crystal & symmetry & system & theory & mean atomic volume [A^3/atom] & observed \\
\hline
Cd2SSe & P3m1 & - & LDA & 26 & - \\
alpha-Cs3Sb2Cl9 & P321 & external pressure of 8 GPa & SevenNet-0 (machine-learned potential) & 26 & Cs3Sb2Cl9 (P321) at ambient pressure: volume 33.68 Å³/atom (diffraction) \\
WMo2 & Fmmm & - & r²SCAN & 16 & - \\
SiC & P-6m2 & - & GFN1-xTB (tight binding) & 16 & SiC (R3m): volume 10.35 Å³/atom (diffraction) \\